First-principles data

When LaYAl$_{2}$O$_{6}$ in I$\bar{4}$2m (at 4 GPa) is calculated with GGA-PBEsol, the average volume per atom is 10.3 Å3/atom.

We ran DFT-LDA on Co$_{3}$PtSi$_{4}$ in R3 (remark: doubtful: it includes the strain energy of another functional's geometry) and found that its formation energy from the elements is -0.65 eV atom⁻¹.

When Ga$_{3}$NO$_{3}$ in P6$_{3}$/m is calculated with GGA-PBEsol, the average volume per atom is 13.1 Å3/atom.

When GeSb$_{2}$Se$_{2}$Te$_{2}$ in Imm2 is calculated with PET-OMAD-S (machine-learned potential), the formation energy from the elements is -0.09 eV atom⁻¹.

We ran MACE-MPA-0 (machine-learned potential) on NaYBi in I4/mmm (-3% biaxial strain in the (001) plane) and found that its average volume per atom is 27.5 Å3/atom.

When HfZr2SiO8 in C2/m (-3% uniaxial strain along [100]) is calculated with GGA-PBEsol, the average volume per atom is 11.2 Å3/atom.

We ran LDA (VWN) on L10 NiFe in P4/mmm (+1.5% uniaxial strain along [100]) and found that its magnetic moment is 1.55 μ_B/atom. When unstrained Fe0.5Ni0.5 (alloy, Fm-3m) is measured, the saturation moment per atom is 1.69 μB (experimental value quoted from Swartzendruber et al.).

We ran r2SCAN meta-GGA on TiRuP in P-62m (on the lattice of ScRuP) and found that its average DOS within approximately ±0.2 eV of the Fermi level is 0.869 states/eV per atom.

When SnGeSc2Sb2S8 in C222 (+4.5% biaxial strain in the (001) plane, other dimensions held) is calculated with GGA-PBEsol, the mean distance to the closest neighbouring atom is 2.632 Å, the shortest Ge nearest-neighbour distance is 2.659 Å and the longest Ge bond length in the first coordination shell is 3.036 Å.

We ran GGA-PBE on AlTaO$_{4}$ in P$\bar{4}$m2 (remark: doubtful: it includes the strain energy of another functional's geometry) and found that its formation energy from the elements is -2.75 eV atom⁻¹.

When an isolated sheet of GeSnS$_{2}$Se$_{2}$ is calculated with r2SCAN meta-GGA, the calculated energy gap is 0.54 eV.

We ran GGA-PBEsol on TiTaNbRu$_{3}$ in Pmm2 (-2.25% biaxial strain in the (001) plane) and found that its cell length a is 2.980 Å, its lattice parameter b is 5.958 Å, its lattice parameter c is 9.971 Å, its mass density is 11.72 g/cm^3, its mean distance to the closest neighbouring atom is 2.639 Å and its shortest Ta nearest-neighbour distance is 2.622 Å.

We ran HSE06@PBE on WMoS$_{4}$ in P$\bar{3}$m1 (-0.5% biaxial strain in the (0001) plane) and found that its calculated smallest valence-to-conduction band gap at the same k-point is 2.297 eV. In the lab, unstrained Mo0.5W0.5S2 (alloy, P63/mmc) shows a smallest direct gap of 1.86 eV (300 K, A exciton transition energy, exciton binding not added).

We ran r2SCAN+SOC on Ag11CuSn4 in Fmm2 and found that its average DOS within approximately ±0.4 eV of the Fermi level is 0.244 states/eV per atom.

When MgCuSn$_{2}$H$_{6}$ in Amm2 is calculated with MACE-MPA-0 (machine-learned potential) (remark: without LO-TO splitting), the top zone-centre optical mode is 3439 1/cm.

We ran GGA-PBE on Er3Mn4Si4 in Immm and found that its average volume per atom is 16.6 Å3/atom.

We ran GGA-PBE on In$_{4}$AlP$_{5}$ in Imm2 (-0.8% biaxial strain in the (100) plane) and found that its hole effective mass (harmonic mean over directions) is 0.174 m_0, its E(ε) − E(0) is 1.432 meV atom⁻¹ and its average of the two in-plane principal stresses (tension taken as positive) is -1.048 GPa.

We ran r2SCAN meta-GGA on M-YTaO$_{4}$ in C2/c (remark: doubtful: it includes the strain energy of another functional's geometry) and found that its formation energy from the elements is -3.56 eV atom⁻¹. In the lab, it shows a formation enthalpy of -2067 kJ/mol (powder, 298 K, oxide melt solution calorimetry).

We ran GW (G0W0@PBE) on rock-salt NaBr in Fm$\bar{3}$m and found that its calculated smallest valence-to-conduction band gap at the same k-point is 6.661 eV. As measured, it has a band gap of 7.7 eV (single crystal).

When Cd$_{2}$WMoO$_{8}$ in P2 (-1.2% uniaxial strain along [001]) is calculated with GGA-PBEsol, the E(ε) − E(0) is 0.975 meV atom⁻¹ and the tension-positive uniaxial stress is -1.743 GPa.

When PbSiC$_{2}$ in P3m1 (-1.5% biaxial strain in the (10-10) plane, other dimensions held) is calculated with PET-OMat-S (machine-learned potential), the E(ε) − E(0) is 7.545 meV atom⁻¹ and the average of the two in-plane principal stresses (tension taken as positive) is -5.786 GPa.

When Ni$_{9}$Al$_{3}$C in P4/mmm (at 6 GPa) is calculated with MACE-MPA-0 (machine-learned potential), the average volume per atom is 10.7 Å3/atom.

When MoReS2Se2 in P3m1 is calculated with r2SCAN+rVV10, the average DOS within approximately ±0.2 eV of the Fermi level is 0.473 states/eV per atom.

When TaWO$_{4}$ in Cmmm is calculated with GGA-PBEsol, the average DOS within approximately ±0.2 eV of the Fermi level is 0.508 states/eV per atom.